First-principles data

Q: What does r²SCAN give for SrMg$_{2}$PtSi (I4mm)?
A: The formation enthalpy is -0.65 eV/atom.

Task: estimate the r²SCAN result for Zr2Cu2Ga3 (Cmcm).
Answer: volume-normalized absorption cross section of a small nanosphere in water (400–700 nm) 16 μm²/μm³ and volume-normalized absorption cross section of a small nanosphere in water (700–1350 nm) 5.1 μm²/μm³

Q: What does r²SCAN give for Al$_{2}$VO$_{4}$(OH)$_{3}$ (C2/m)?
A: The conduction-band density-of-states effective mass is 13 m_0, the effective conduction band density of states (300 K) is 1.1e+21 per cm³, the E$_{CB2}$ − E$_{CB1}$ is 0.00 eV, the m$_{h}$* is 3.3 m_0, the hole DOS mass m$_{dh}$ is 4.3 m_0 and the effective density of states in the valence band at 300 K is 2.2e+20 per cm³.

Task: estimate the r²SCAN result for K$_{2}$Mg(H$_{2}$P$_{2}$O$_{7}$)$_{2}$·2H$_{2}$O (P$\bar{1}$).
Answer: effective electron mass at 19° to the a direction 0.51 m_0, electron effective mass m$_{e}$* at 22° from c 0.54 m_0 and m$_{e}$* at 25° from b 0.56 m_0

Q: What does r2SCAN+rVV10 give for LaSe$_{2}$ (P2$_{1}$/c)?
A: The Pugh ratio (K/G) is 1.79, the speed of sound (longitudinal) is 4.34 km s⁻¹, the shear sound velocity is 2.45 km s⁻¹, the v$_{m}$ is 2.73 km s⁻¹, the θ$_{D}$ is 274 K and the theoretical minimum κ$_{L}$ is 0.59 W/m-K.

Q: What does r²SCAN give for ordered W$_{0.5}$Mo$_{0.5}$ (Cm)?
A: The elastic constant C$_{44}$ is 126 GPa, the elastic constant C$_{55}$ is 143 GPa, the elastic constant C$_{66}$ is 129 GPa, the elastic constant C$_{15}$ is 19.6 GPa, the elastic constant C$_{25}$ is 1.1 GPa and the elastic constant C$_{35}$ is -19.2 GPa.

Task: estimate the r²SCAN result for Ni$_{3}$GaB (P6$_{3}$/mmc).
Answer: V$_{zz}$ at the Ni nucleus 1.43 ×10²¹ V/m², quadrupole asymmetry parameter for nickel 0.42, absolute value of the nuclear quadrupole coupling constant of nickel 5.62 MHz, Ni NQR frequency ν$_{NQR}$ (highest line) 2.89 MHz, V$_{zz}$ at the Ga nucleus -11.0 ×10²¹ V/m² and quadrupole asymmetry parameter for gallium 0.00

Task: estimate the r²SCAN result for VRh$_{3}$Pt$_{12}$ (P4/mmm).
Answer: product of resistivity and electron mean free path along the least favourable axis 10.1 ×10⁻¹⁶ Ω m² and current spin polarisation P -9 %

Q: What does r²SCAN give for VGe2 (P6222)?
A: The mean V spin moment together with the spin it induces in its surroundings is 0.39 μ_B.

Task: estimate the r2SCAN+U result for CuCrTaO$_{6}$ (P4$_{2}$nm).
Answer: effective density of states in the valence band at 300 K 1.4e+20 per cm³, energy offset ΔE to the next same-spin valence band 0.00 eV and magnitude of the VBM offset between spin channels 0.44 eV

Q: What does r2SCAN+rVV10 give for AgCdGaTe3 (Cm)?
A: The per-atom electron population of the occupied Ag(4d) states is 9.9, the occupied Ag 4d band center relative to the valence band maximum is -4.06 eV, the per-atom electron population of the occupied Cd(4d) states is 10, the occupied Cd 4d band center relative to the valence band maximum is -8.96 eV, the per-atom electron population of the occupied Ga(4s) states is 1.2 and the occupied Ga 4s band center relative to the valence band maximum is -7.54 eV.

Q: What does r2SCAN+U shifted to the HSE06 gap give for Mn(SO$_{4}$)Cl (C2/c)?
A: The n (λ = 589 nm, E at 24° to a) is 1.74, the index of refraction along b at a wavelength of 589 nm is 2.11 and the refractive index at 589 nm at 51° to the c axis is 2.24.

Q: What does r2SCAN+rVV10 give for C$_{10}$H$_{11}$N$_{3}$O$_{5}$ (P$\bar{1}$)?
A: The hole effective mass at 23° from the normal to the bc plane is 2.8 m_0, the hole effective mass at 6° from [111] is 5.2 m_0 and the hole effective mass at 12° from [01$\bar{1}$] is 29 m_0.

Q: What does r2SCAN+rVV10 give for NaSbF$_{4}$ (P2$_{1}$/c)?
A: The V$_{zz}$ at the Na nucleus is -0.54 ×10²¹ V/m², the quadrupole asymmetry parameter for sodium is 0.30, the absolute value of the nuclear quadrupole coupling constant of sodium is 1.35 MHz, the Na NQR frequency ν$_{NQR}$ (highest line) is 0.684 MHz, the V$_{zz}$ at the Sb nucleus is -33.2 ×10²¹ V/m² and the quadrupole asymmetry parameter for antimony is 0.33.

Q: What does r²SCAN give for CaMgSi$_{2}$O$_{6}$ (C2/c)?
A: The absolute value of the nuclear quadrupole coupling constant of magnesium is 18.4 MHz, the Mg NQR frequency ν$_{NQR}$ (highest line) is 5.52 MHz, the V$_{zz}$ at the Si nucleus is -3.64 ×10²¹ V/m² and the quadrupole asymmetry parameter for silicon is 0.26.
In the lab, CaMgSi2O6 (C2/c) shows a quadrupole coupling of 2.1 MHz (for Mg, for ²⁵Mg, by magic-angle-spinning NMR, on a powder).

Q: What does r2SCAN+U+rVV10 give for CsYMnCl6 (P312)?
A: The mean net atomic charge of Cs from Bader analysis is 0.90 e, the mean net atomic charge of Y from Bader analysis is 2.19 e, the mean net atomic charge of Mn from Bader analysis is 1.46 e and the mean net atomic charge of Cl from Bader analysis is -0.76 e.